DFT results

- LaGa2 (P6/mmm): r²SCAN cell volume per atom 23.9 A^3/atom; vs experimental value: volume 23.72 Å³/atom (293 K, diffraction)
- KLi2F3 (#139): r2SCAN+D3(BJ) cell volume per atom 11.1 A^3/atom
- magnesia: GGA-PBEsol cell volume per atom 9.3 A^3/atom; vs experimental value: volume 9.35 Å³/atom (300 K, diffraction)
- NbRh8 (#139): r2SCAN+rVV10 cell volume per atom 14.0 A^3/atom